MACE-MPA-0 (machine-learned potential) predicts that Ru2PtNi (space group Pmm2) has a volume of 13.7 Å³/atom.
PBEsol predicts that Sn₇S₃Se₄ (space group R3m, rhombohedral) has a volume of 25.1 Å³/atom.
PBEsol gives LaNiPtGa (space group R3m, rhombohedral) a volume of 19.2 Å³/atom.
PET-OMAD-S (machine-learned potential) gives half-Heusler TiIrAs (space group F4̄3m, cubic) a volume of 16.9 Å³/atom.
r2SCAN gives AuSb (space group Fm3̄m, cubic) a volume of 23.1 Å³/atom.
LDA gives LaInO3 (space group P63/mmc) a volume of 15.3 Å³/atom. As measured, LaInO3 (Pnma) has a volume of 13.97 Å³/atom (295 K, diffraction).
PBEsol gives MgZrIrIn (space group F-43m) (-1.5% biaxial strain in the (001) plane) a volume of 17.5 Å³/atom.
PBEsol gives Ga₂Al₃P₄As (space group Imm2, orthorhombic) ((010) plane strained biaxially by +2.4%) a volume of 21.5 Å³/atom.
HSE06 predicts that Sc₂SnP (space group Cmcm, orthorhombic) has a volume of 21.3 Å³/atom.
PBEsol predicts that CsK₂Rb₂F₅ (space group C2/m, monoclinic) (ε_[001] = -2%, uniaxial) has a volume of 21.4 Å³/atom.
PET-OMat-S (machine-learned potential) predicts that CsRbCa₂P₂ (space group P4mm, tetragonal) has a volume of 34.5 Å³/atom.
PBEsol gives SrIrCuZn (space group R3m, rhombohedral) (ε_[11̄00] = -1%, uniaxial) a volume of 20.7 Å³/atom.